{"formula": "RhCo2Ni", "sg": "P3m1", "xc": "r2SCAN", "calculated E_gap [eV]": 0.00}
{"formula": "MnFeCo₂Ni₄", "sg": "C2/m", "case": "uniaxially strained by -1.2% along [001]", "xc": "PET-OMat-S (machine-learned potential)", "ΔE vs. the undeformed cell [meV/atom]": 1.196, "tension-positive uniaxial stress [GPa]": -2.976}
{"formula": "InS (indium monosulfide)", "case": "two-dimensional structure, uniaxial ε = -1.2% along the shortest lattice translation", "xc": "PBEsol", "remark": "doubtful", "orientationally averaged effective hole mass (harmonic average) [mₑ]": 2.694}
{"formula": "SnTiO₄", "sg": "Pmn2₁", "xc": "PBE", "cell parameter a [Å]": 3.104, "b-axis lattice constant [Å]": 9.502, "length of lattice vector c [Å]": 4.738, "ρ [g/cm^3]": 5.480, "average nearest-neighbour interatomic distance [Å]": 2.008}
{"formula": "WMo₃Te₈", "sg": "Pm", "case": "+3% (001) biaxial strain", "xc": "LDA", "calculated E_gap [eV]": 0.00}
{"formula": "Y₄Bi₃Sb", "sg": "Pm-3m", "case": "under +3% shear between [110] and [001]", "xc": "PBE", "remark": "doubtful", "ΔE vs. the undeformed cell [meV/atom]": 0.753}
{"formula": "KY₂CuS₄", "sg": "Cmcm", "experiment": "a = 3.947, b = 13.345, c = 13.668 Å (diffraction, on the paper's own axes)", "xc": "PBEsol", "cell parameter a [Å]": 3.900, "b-axis lattice constant [Å]": 13.32, "length of lattice vector c [Å]": 13.52, "ρ [g/cm^3]": 3.866, "average nearest-neighbour interatomic distance [Å]": 2.552}
{"formula": "RbCr3TaO9", "sg": "Pmn21", "xc": "PBE+U", "magnetization M [μ_B/atom]": 0.43}